First-principles data

Calculations on a (10-10) film of Co (about 11 Å thick, with Ru for the outermost Co) with DFT-PBE yield a mean density of states in a window of roughly ±0.2 eV centred on E_F of 1.174 states/eV per atom, an electron spin polarization in an energy window around E_F of -26.95 % and a largest on-site spin moment of 1.703 μB.
Calculations on V_W^0 in WNi (space group P4/mmm, tetragonal) (32-atom host supercell) with DFT-PBEsol yield an average outward breathing displacement of the defect's nearest neighbours of -0.035 Å and a largest displacement magnitude among host-lattice atoms of 0.085 Å.
With PBE0@PBE, we obtain for the (110) surface of chalcopyrite AgGaS2 (space group I-42d) (10.2 Å film) a calculated energy gap of 3.4 eV. Experiment gives bulk AgGaS2 (I-42d) a band gap of 2.7 eV.
Calculations on alpha-silver orthovanadate with PW91 yield a hole effective mass (harmonic mean over directions) of 1.297 mₑ.
With PET-OMat-S (machine-learned potential), we obtain for half-Heusler TiNiSi a formation energy of -0.8 eV per atom.
With PBE0@PBE, we obtain for the (111) facet of Ca2OsH6 (space group Fm-3m, cubic) (8.3 Å slab) a calculated energy gap of 4.5 eV.
With DFT-PBEsol, we obtain for Ga substituting for Li in NiCu2Li (space group P4/mmm) (1 in 8) (remark: doubtful: it includes the strain energy of another functional's geometry) a ΔE_sub of -1.2 eV.
Calculations on the (111) facet of beta-tungsten (5.5 Å slab) with DFT-PBEsol yield a surface energy σ of 3.9 J/m^2. Experiment gives W (Im-3m) a mean surface energy of 2.9 J/m² (crystal-vapour).
Calculations on the (001) facet of CoPd (space group Fd-3m, cubic) (7.5 Å slab) with MEAM (force field) yield a surface energy σ of 2.0 J/m^2.
Calculations on Li4TaNb3O12 (space group R3, rhombohedral) with DFT-PBEsol (remark: doubtful) yield an electron effective mass of 1.28 mₑ.
With MACE-MPA-0 (machine-learned potential), we obtain for the (010) facet of tantalum pentoxide (Ta2O5) (space group Pmmn, orthorhombic) (19.5 Å slab) a surface energy σ of 0.7 J/m^2.
With PET-OMat-S+D3(BJ) (machine-learned potential), we obtain for arsenic triiodide (AsI3) (space group R-3, rhombohedral) a V/N of 36 Å³ per atom. In the lab, AsI3 (R-3) shows a volume of 40.19 Å³/atom (diffraction).